Mo4SeTe7 (Cm) / HSE / calculated E_gap 1.1 eV
BaSnO3 (C2/m) / r2SCAN+rVV10 / formation energy -2.3 eV per atom
Mg2Zn2S3Te (P3m1) / LDA / VRH shear modulus G 21.02 GPa / Hill-averaged Young's modulus 56.69 GPa / C11 91.03 GPa / C12 48.93 GPa / C13 41.75 GPa / C33 115.2 GPa
ordered In0.2Ga0.4Al0.4N (Imm2) / GGA-PBEsol / aggregate compressional wave velocity V_P 7.559 km s⁻¹ / transverse elastic wave velocity in the polycrystal 4.183 km s⁻¹ / Debye temperature (elastic) 610.6 K
RbKPdBr4 (Pmmm), at 1.5 GPa / HSE (remark: without LO-TO splitting) / highest Γ-point phonon frequency 258 cm⁻¹
RhNiHg2 (P4/mmm) / MACE-MPA-0 (machine-learned potential) (remark: doubtful: it relaxed to a cell whose proportions differ from the given one's by over 8%) / VRH shear modulus G 29.50 GPa / Hill-averaged Young's modulus 82.02 GPa / C11 189.9 GPa / C12 68.63 GPa / C13 122.1 GPa / C33 124.3 GPa
Cd7S4Te3 (R3m) / HISS / calculated min. direct gap 0.927 eV
W2IrNi (Pmmm) / PBEsol+DMFT / largest screened d-shell local moment in the paramagnetic phase 0.106 μ_B / max. instantaneous d moment 1.063 μ_B / ratio of the quasiparticle effective mass to the band mass 1.141
Y6O (P-31m) / TPSS / formation energy -0.8 eV per atom
RuAl (P2/m) / HSE / density of states within about 0.2 eV of the Fermi energy 0.317 states/eV per atom
wurtzite BN, (11-20) biaxial strain, ε_∥ = +1%, ε_⊥ = 0 / r²SCAN / ΔE vs. the undeformed cell 3.577 meV/atom / average in-plane stress (tensile positive) 10.29 GPa
Cd4MnSe2Te3 (Imm2) / vdW-DF2 (remark: not the ground state) / maximum local spin moment 4.190 μ_B
Sc6Al2CN (Fm-3m), uniaxial [111] strain of +2.4% / r²SCAN / atomic volume 18 Å^3/atom
ZrHgTe2 (R-3m) / LAK / density of states within about 0.2 eV of the Fermi energy 0.152 states/eV per atom / average electron speed at the Fermi level 3.780 10⁵ m/s
InB3Sb2As2 (Amm2), (001) biaxial strain, ε_∥ = -4.5%, ε_⊥ = 0 / PBEsol+D3(BJ) / density of states within about 0.2 eV of the Fermi energy 0.187 states/eV per atom
Mg2Sn2Se3Te (Cm), -3% biaxial strain in the (100) plane / LDA / ΔE vs. the undeformed cell 12.34 meV/atom / average in-plane stress (tensile positive) -2.772 GPa
ordered RaBe2As0.5P1.5 (Amm2) / r²SCAN / atomic volume 19 Å^3/atom
TaPdS2 (R-3m) / HSE / atomic volume 18 Å^3/atom
TiAl (Fd-3m) / HSE (remark: doubtful) / softest optical mode frequency at q = 0 (negative if unstable) 182.9 cm⁻¹
Cs2HgPo2 (C2/m), +1.5% axial strain along [001] at fixed cross-section / B1WC / calculated E_gap 1.6 eV
Co2Si (P-62m) / PBEsol+SOC / density of states within about 0.2 eV of the Fermi energy 0.895 states/eV per atom / maximum local spin moment 1.062 μ_B / maximum magnitude of the site-projected orbital moment 0.059 μ_B
Al4BiAsSb2 (R3m) / GGA-PBEsol (remark: without LO-TO splitting) / highest Γ-point phonon frequency 348 cm⁻¹
MgZrN2 (R-3m), 10 GPa / HSE / calculated min. direct gap 3.046 eV
ordered LaAl0.5Ga0.5 (Amm2), fixed La2AlSi cell / r²SCAN (remark: without LO-TO splitting) / highest Γ-point phonon frequency 293 cm⁻¹
Zr6Ag3Al2In (Cmmm) / HSE / density of states within about 0.4 eV of the Fermi energy 0.636 states/eV per atom / mixing enthalpy with respect to P4/mmm Zr2AgAl and P4/mmm Zr2AgIn 8.956 meV/atom
Ba3Lu2S6 (I4/mmm) / HSE / calculated E_gap 2.4 eV
NiAs-type AlAs (P63/mmc), +2.4% biaxial strain in the (0001) plane, other dimensions held / optB88-vdW (remark: without LO-TO splitting) / highest Γ-point phonon frequency 366 cm⁻¹ [lab value: unstrained AlAs (zinc blende, F-43m): highest zone-centre phonon 363 cm⁻¹ (Raman)]
ordered V2CS0.5Se0.5 (P-6m2), fixed Ti4C2SSe cell / HSE03+SOC / calculated E_gap 0.0 eV
ordered Mg0.5Zn0.5Y (Fm-3m) / HISS / softest optical mode frequency at q = 0 (negative if unstable) 106.0 cm⁻¹
Al3N2As (P63mc) / PBEsol+D3(BJ) / density of states within about 0.4 eV of the Fermi energy 0.134 states/eV per atom
NiNb (P2_1/m), fixed NiHf cell / GGA-PBEsol / calculated E_gap 0.0 eV
IrBiTe (P213) / GGA-PBEsol / softest optical mode frequency at q = 0 (negative if unstable) 73.84 cm⁻¹ / orientation-averaged phonon thermal conductivity at 300 K 12.56 W/mK / directionally averaged lattice thermal conductivity at 300 K without isotope scattering 12.71 W/mK